Simulation summary

When PtAs2 [Pa-3] is calculated with RPBE, the C33 is 274 GPa, the C44 is 64.1 GPa and the C66 is 64.1 GPa. When Tm2CdS4 thiospinel is calculated with r2SCAN+D4, the ΔH_f is -1.98 eV/atom. We ran r2SCAN on Fe2As [P4/nmm, No. 129] and found that its unit-cell parameter a is 3.815 Å and its c-axis lattice parameter is 5.772 Å. Experiment gives Fe2As (P4/nmm) a = 3.634, c = 5.985 Å (Cu2Sb type). We ran HSE06+D3 on YCo3B2 [P6/mmm, No. 191] and found that its ΔH_f is -0.36 eV/atom. When cooperite (PtS) is calculated with HSE06+D3, the V/N is 18.0 A^3/atom. In experiments on PtS (P42/mmc), the volume is 18.36 Å³/atom (diffraction). When Tl3AsS4 [Pnma] is calculated with PBE0, the theoretical E_g (direct) is 3.38 eV. In experiments on Tl3AsS4 (Pnma), the band gap is 1.8 eV. We ran r2SCAN0 on rocksalt EuTe (remark: without LO-TO splitting) and found that its top zone-centre optical mode is 104 cm⁻¹. As measured, EuTe (Fm-3m) has a highest zone-centre phonon of 109.5 cm⁻¹ (film, 5 K, far-infrared transmission). When B27 TiSi is calculated with PBEsol, the V/N is 14.5 A^3/atom.